| Crystal | Space group | Case | Functional | Remark | Result | experiment |
|---|---|---|---|---|---|---|
| tetragonal SnInCu | P4_2/mmc | fixed AuInSn cell | r²SCAN | - | (ρλ)_c 10.99 10⁻¹⁶ Ω m² | - |
| rhombohedral AgMgI3 | R-3 | - | GGA-PBEsol | - | CBM effective mass 0.23 mₑ | - |
| Ca3MgO4 | Cmmm | +1.6% uniaxial strain along [001] | r2SCAN+D3(BJ) | - | lowest optical-branch frequency at the BZ center (negative for an imaginary mode) 121.5 1/cm; average ε_∞ 3.479; directionally averaged long-wavelength refractive index 1.865 | - |
| AuCu2Zn | Pmmm | - | GGA-PBEsol | - | V/N 13.3 Å3/atom | - |
| orthorhombic Al4CO4 | Cmc2_1 | - | GGA-PBEsol | - | V/N 12.5 Å3/atom | volume = 12.46 Å³/atom (diffraction) |
| tetragonal Co7Ag | P4/mmm | - | GGA-PBEsol | - | lowest optical-branch frequency at the BZ center (negative for an imaginary mode) 77.88 1/cm | - |
| monoclinic InBiS3 | P2_1/m | biaxially strained by -0.8% in the (010) plane | GGA-PBEsol | without LO-TO splitting | highest-frequency Γ mode without LO–TO splitting 303 1/cm | - |
| W3SiGe5 | C2 | +3.6% shear strain between [001] and [010] | PET-MAD-S 1.6 (machine-learned potential) | without LO-TO splitting | highest-frequency Γ mode without LO–TO splitting 355 1/cm | - |
| tetragonal Ta2AsPO10 | P-4m2 | - | r2SCAN+D3(BJ) | - | average ε_∞ 3.846; directionally averaged long-wavelength refractive index 1.961; linear birefringence (e-ray index minus o-ray index) 0.048 | - |
| monoclinic ordered Ta0.75Nb0.25Ga | Cm | - | r2SCAN+SOC | - | DOS within ~0.4 eV of E_F 0.241 states/eV per atom; formation energy referenced to the Cmcm phases of NbGa and TaGa 0.337 meV per atom | - |
| rhombohedral SnAuAs | R3m | - | evGW0@r2SCAN | - | theoretical bandgap energy 1.27 eV | - |
| tetragonal Ni2Pt2Co | I4mm | - | LDA | - | DOS within ~0.2 eV of E_F 1.413 states/eV per atom; near-E_F spin polarization -53.39 %; largest local spin magnetic moment μ_spin 1.760 μB | - |
| Sc2InYN4 | P2/m | - | GGA-PBEsol | doubtful | static dielectric constant 52.4 | - |
| monoclinic Sb2SSe2 | C2/m | - | PET-OMat-S+D3(BJ) (machine-learned potential) | - | V/N 25.6 Å3/atom | - |
| cubic TiAg3NaSe4 | P-43m | - | SCAN | - | directional harmonic mean hole mass ⟨1/m_h*⟩⁻¹ 0.597 mₑ | - |
| monoclinic Zn4Hg2TeSSe4 | C2 | - | Stillinger-Weber (force field) | - | transverse wave speed c_T in a polycrystalline solid 2.009 km s⁻¹; Debye temperature (elastic) 229.6 K | - |
| IrAl2 | Fm-3m | - | GGA-PBEsol | - | ρ(300 K) 8.7 μΩ cm | - |
| Ir3Ga2Al | P4/mmm | - | MACE-MPA-0 (machine-learned potential) | - | formation enthalpy -0.58 eV/atom | - |
| Sc4PdAg3 | P4/mmm | - | MS2 | doubtful: it includes the strain energy of another functional's geometry | formation enthalpy -0.45 eV/atom | - |
| ScInPbCl6 | P312 | - | LDA | doubtful: it relaxed to a cell whose proportions differ from the given one's by over 8% | directional harmonic mean hole mass ⟨1/m_h*⟩⁻¹ 1.791 mₑ; Hill shear modulus 5.24 GPa; VRH-averaged elastic modulus E 14.66 GPa; elastic tensor component C11 42.14 GPa; elastic tensor component C12 34.29 GPa | - |
| monoclinic PtTi | P2_1/m | - | HSE | - | V/N 15.3 Å3/atom | PtTi (Pm-3m): volume = 16.26 Å³/atom (diffraction) |
| GaAl4P2As3 | I-4m2 | - | LDA | - | elastic tensor component C13 58.58 GPa; elastic tensor component C33 122.8 GPa; elastic tensor component C44 58.96 GPa; isotropic Poisson ratio (VRH) 0.258; calculated Vickers hardness (empirical relation) 6.978 GPa; v_L (polycrystal) 6.254 km s⁻¹ | - |
| BaTiN2 | P4/nmm | - | LDA | - | V/N 15.2 Å3/atom | - |
| tetragonal CaBa2SbBr2Cl | P4/mmm | - | HSE | - | CBM effective mass 0.44 mₑ | - |
| tetragonal Ge3Si11 | I-4m2 | - | SOGGA | - | directional harmonic mean hole mass ⟨1/m_h*⟩⁻¹ 0.194 mₑ | - |
| orthorhombic Rb2PN5 | Fmmm | - | r2SCAN+D3(BJ) | - | formation enthalpy -0.11 eV/atom | - |
| InGa2AlAs4 | P-42m | - | GGA-PBEsol | - | V/N 24.0 Å3/atom | - |
| tetragonal WLiCsO4 | I-4 | - | HSE | - | theoretical min. direct gap 6.233 eV | - |
| tetragonal CuRbC2 | P4_2/mmc | - | AM05 | - | formation enthalpy 0.36 eV/atom | - |
| monoclinic BiSrBO4 | C2/m | - | r2SCAN+D3(BJ)-ATM | - | static dielectric constant 27.8 | - |
| monoclinic ZnHgBe2Se4 | Cm | - | GLLB-SC | - | theoretical min. direct gap 2.034 eV | - |
| orthorhombic Ir2Ti2La | Fmmm | - | PBEsol+DMFT | - | theoretical bandgap energy 0.00 eV | - |